formula  space group  case  lab value  method  remark  result
Sn3V2S6Se4  P3m1  -  -  r2SCAN+rVV10  doubtful: the average over energy may be far from the value at the Fermi level itself, and can even change the other way  density of states within about 0.4 eV of the Fermi energy 0.347 states/eV per atom
HgI  Pm-3m  at 0.5 GPa  HgI (I4/mmm): band gap = 2.37 eV (at 300 K, by optical absorption, on a single crystal)  HSE06+D3(BJ)  -  calculated E_gap 0.00 eV